Calculations on Ir₂Rh₂Cu (space group Cm, no. 8) with GGA-PBEsol yield a frequency of the lowest Γ-point optical mode (negative values denote imaginary frequencies) of 145.5 cm^-1.
Calculations on sodium tellurate(IV) (space group P321, no. 150) with TASK yield an effective mass of electrons of 1.26 m_0.
With PET-OMat-S (machine-learned potential), we obtain for Ag2HgSnSTe3 (space group Cm) (at 4 GPa) an atomic volume of 29 Å3/atom.
Calculations on Hf2W2CN2 (space group Imm2) with r²SCAN yield an atomic volume of 12 Å3/atom.
With r2SCAN+D3(BJ)-ATM, we obtain for Mg₄HgTe₅ (space group R3m, no. 160) an effective mass of electrons of 0.13 m_0.
With PBEsol+D3(BJ), we obtain for CsSnF2Br (space group Cm) (+0.75% uniaxial strain along [010]) a strain-induced change in total energy of 0.037 meV per atom and a σ_uniaxial (tensile > 0) of 0.223 GPa.
With GGA-PBEsol, we obtain for molybdic anhydride (space group P6₃, no. 173) ((101̄0) plane strained biaxially by +2.4%, remaining dimensions unchanged) a strain-induced change in total energy of 8.207 meV per atom and a mean in-plane stress σ_∥ (positive = tensile) of 4.272 GPa.
With HSE, we obtain for RbLiTeI6 (space group P312) an effective mass of electrons of 1.80 m_0.
With PET-OMAD-S (machine-learned potential), we obtain for InGa5As6 (space group P31m) an atomic volume of 24 Å3/atom.
Measurements on N2S3O (Cc) find a = 7.617, b = 9.23, c = 7.05 Å (93 K, X-ray diffraction, on the paper's own axes). With r2SCAN+D3(BJ), we obtain for N₂S₃O (space group Cc, no. 9) an a of 7.630 Å, a lattice constant b of 9.074 Å, a c-axis lattice parameter of 7.116 Å, a density of 2.118 g/cm³, a mean nearest-neighbour (NN) spacing of 1.548 Å and a cell angle beta (conventional cell) of 116.8 degrees.
With r²SCAN, we obtain for Ca₃S₂Se (space group P3̄m1, no. 164) ((101̄0) plane strained biaxially by -3.6%, remaining dimensions unchanged) a strain-induced change in total energy of 31.00 meV per atom and a mean in-plane stress σ_∥ (positive = tensile) of -6.063 GPa.
As measured, GaAs0.6P0.4 (alloy, F-43m) has a band gap of 1.91 eV (300 K). With N12-SX, we obtain for Ga₅P₂As₃ (space group I4̄m2, no. 119) a theoretical E_gap of 2.0 eV.
With GGA-PBEsol, we obtain for BeCd₂ZnTe₄ (space group R3m, no. 160) a heat of formation of -0.3 eV atom⁻¹.
Calculations on In₂Ga₅AlAs₈ (space group P3m1, no. 156) with GGA-PBEsol yield a bulk modulus K of 64 GPa.
Calculations on AgTaNb₂W₄ (space group C2/m, no. 12) with r²SCAN yield an atomic volume of 17 Å3/atom.
With PET-OMat-S (machine-learned potential), we obtain for LaCoP (space group I4₁md, no. 109) (+0.8% (001) biaxial strain) a strain-induced change in total energy of 1.176 meV per atom and a mean in-plane stress σ_∥ (positive = tensile) of 1.222 GPa.
With r2SCAN50, we obtain for LuScGe₂O₇ (space group C2, no. 5) (at the lattice parameters of LaScGe₂O₇) a theoretical E_g^dir of 8.877 eV.
Calculations on Ag₄S₃O₃ (space group P1, no. 1) with HSE yield a theoretical E_g^dir of 1.042 eV.
Calculations on MgZn₅O₆ (space group P3̄m1, no. 164) (uniaxial strain ∥ [0001]: +1%, transverse dimensions constant) with GGA-PBEsol yield a frequency of the lowest Γ-point optical mode (negative values denote imaginary frequencies) of 63.33 cm^-1.
Calculations on Li2TaNbO6 (space group Amm2) (+1% biaxial strain in the (001) plane) with GGA-PBEsol (remark: without LO-TO splitting) yield a highest Γ-point phonon frequency of 873 cm^-1.
With PET-MAD-S 1.6 (machine-learned potential), we obtain for Mg₆ZnSn (space group Amm2, no. 38) an atomic volume of 21 Å3/atom.
Calculations on In₅N₂P₂As (space group R3m, no. 160) with AM05 yield a density of states within about 0.2 eV of the Fermi energy of 0.087 states/eV per atom.
Calculations on Al2Si2TeS (space group P2/m) with DFT-LDA yield an atomic volume of 23 Å3/atom.
Calculations on CaAgZnSi2 (space group I-4m2) (+1.5% biaxial strain in the (001) plane) with MS2 yield a theoretical E_gap of 0.0 eV.